Calculated properties

Hf2Ag in I4/mmm | RPBE | volume per atom: 21.3 Å^3/atom
silver(I) iodide in F-43m, sphalerite-type input structure | PBE+D3(BJ) (remark: without LO-TO splitting) | highest-frequency Γ mode without LO–TO splitting: 105 1/cm [measured: AgI (P63mc): highest zone-centre phonon = 112 cm⁻¹ (nanostructure, Raman scattering)]
MgZnO2 in R3m, +0.8% biaxial strain in the (0001) plane | HSE06@PBE | calculated bandgap: 3.44 eV [measured: Mg0.5Zn0.5O (alloy): band gap = 4.5 eV (film)]
lithium hexafluorophosphate in R-3, +3% isotropic strain within the (0001) plane | DFT-PBE | cell parameter a: 5.219 Å | lattice parameter c: 12.65 Å | calculated density: 2.536 g cm⁻³ | mean nearest-neighbor separation: 1.691 Å | smallest first-neighbour distance of phosphorus: 1.634 Å | longest P bond length in the first coordination shell: 1.634 Å [measured: unstrained LiPF6 (R-3): a = 4.932, c = 12.658 Å (single crystal, single-crystal XRD), density = 2.84 g/cm³]
Ta3VN4O4 in Cm, [010] axis strained uniaxially by +1.5% | DFT-r2SCAN | energy relative to the unstrained structure: 2.430 meV per atom | applied uniaxial stress (σ > 0 for tension): 4.211 GPa
PdPtSi2 in Pmn21, +1% biaxial strain in the (001) plane | DFT-r2SCAN | cell parameter a: 3.599 Å | lattice parameter b: 5.635 Å | lattice parameter c: 5.955 Å | calculated density: 9.834 g cm⁻³ | mean nearest-neighbor separation: 2.428 Å | smallest first-neighbour distance of palladium: 2.416 Å
palladium selenite, isolated sheet, biaxial in-plane strain ε = +3% | DFT (LDA) | E_vac − E_VBM: 5.76 eV
CdI2-type ferrous iodide | rev-vdW-DF2 | net magnetic moment μ: 0.00 μB per atom
B2 AlIr in Pm-3m | PET-OMAD-S (machine-learned potential) | volume per atom: 13.4 Å^3/atom
ordered In0.75Ga0.25Se0.75S0.25 in P3m1 | SevenNet-l3i5+D3(BJ) (machine-learned potential) | softest optical mode frequency at q = 0 (negative if unstable): 16.50 1/cm
ordered SnS0.5Se0.5, isolated sheet, +1.2% uniaxial strain along the shortest lattice vector | DFT-PBE | softest optical mode frequency at q = 0 (negative if unstable): -78.66 1/cm
KLaZr2O6 in Amm2 | DFT-PBE | calculated bandgap: 3.27 eV
MgZn2Se3 in P3m1 | SevenNet-l3i5 (machine-learned potential) | shear modulus (VRH average): 17.65 GPa | aggregate Young's modulus Y (VRH): 47.42 GPa | second-order elastic constant C11: 74.61 GPa | second-order elastic constant C12: 40.64 GPa | second-order elastic constant C13: 32.86 GPa | second-order elastic constant C33: 92.46 GPa
PdNi5Sn2 in Pmm2 | RPBE (remark: doubtful: it includes the strain energy of another functional's geometry) | E_f: -0.17 eV per atom
ordered AlSe0.5S0.5 in R3m | PBE+D3 | conduction-band effective mass: 0.49 m₀
stannic oxide in C2221 | DFT-PBE | softest optical mode frequency at q = 0 (negative if unstable): -65.42 1/cm
triiron silicide in Pm-3n | DFT-PBEsol | net magnetic moment μ: 1.58 μB per atom [measured: Fe3Si (D0_3, Fm-3m): saturation moment per atom = 1.27 μB (6.5 K, bulk, prepared at 800 C)]
ordered Sn1.5Ge0.5C in P3m1 | PET-OMAD-S (machine-learned potential) | softest optical mode frequency at q = 0 (negative if unstable): 52.52 1/cm
Ti2Mo2CN in I-4m2, under 3 GPa | DFT-r2SCAN | volume per atom: 12.5 Å^3/atom
Sr4Bi3 in I-43d, [111] axis strained uniaxially by +2.4% | LAK | energy relative to the unstrained structure: 1.575 meV per atom | applied uniaxial stress (σ > 0 for tension): 0.653 GPa
KNiCrF6 in Imma | DFT-r2SCAN | calculated k-mesh bandgap (can be wider than the actual bandgap, values under 0.1 eV given as 0): 2.38 eV
Al4NP2As in Amm2, under 8 GPa | DFT-PBEsol | volume per atom: 16.7 Å^3/atom
SnIn in C2/m | PBE+D3(BJ) | volume per atom: 26.4 Å^3/atom
Ga2AsBi in P-4m2, in the unit cell of In2AsBi | DFT-PBEsol | average DOS within approximately ±0.2 eV of the Fermi level: 0.473 states/eV per atom | mean Fermi speed: 8.369 10⁵ m/s
PbSn3O8 in Cmmm | LAK | calculated bandgap: 0.72 eV
ordered In0.5Ga0.5S0.5Se0.5, isolated sheet, +1% uniaxial strain along the shortest lattice vector | DFT-PBE (remark: doubtful) | electron affinity (EA): 4.65 eV
magnesia, isolated sheet | DFT-PBEsol | electron affinity (EA): 1.67 eV
Li4TaCo3O8 in R-3m | PBE+U | calculated bandgap: 0.15 eV
ordered CuIn0.5Ga0.5Se2 in I-4, +3% isotropic strain within the (100) plane | DFT-PBE | volume per atom: 25.2 Å^3/atom
Ga2Al4AsPSb4 in P3m1, -2.4% isotropic strain within the (0001) plane | DFT-PBE | cell parameter a: 4.156 Å | lattice parameter c: 21.14 Å | calculated density: 4.412 g cm⁻³ | mean nearest-neighbor separation: 2.535 Å | smallest first-neighbour distance of arsenic: 2.489 Å | longest As bond length in the first coordination shell: 2.520 Å
Pt3NiCu8 in Pmmm, [100] axis strained uniaxially by -0.75% | EAM (force field) | volume per atom: 11.8 Å^3/atom
Cd3Pb2SiCl18, isolated sheet | DFT-r2SCAN | E_vac − E_VBM: 8.05 eV